First-principles data

When BaKSb (#194) is calculated with HSE06 hybrid DFT, the calculated band-gap energy is 0.80 eV.
When beta-AlGaO$_{3}$ is calculated with HSE06 hybrid DFT, the calculated band-gap energy is 5.11 eV. In experiments on AlGaO3 (alloy, R-3c), the band gap is 6.45 eV (film, XPS energy-loss onset).
We ran DFT (PBE) on C15 Os$_{2}$Ce and found that its calculated band-gap energy is 0.00 eV. Measurements on it find a band gap of 0 eV (C15 (MgCu2 type), a metal, no gap).
We ran r2SCAN meta-GGA on RuNbB (#51) and found that its calculated band-gap energy is 0.00 eV. As measured, it has a band gap of 0 eV (a metal, no gap).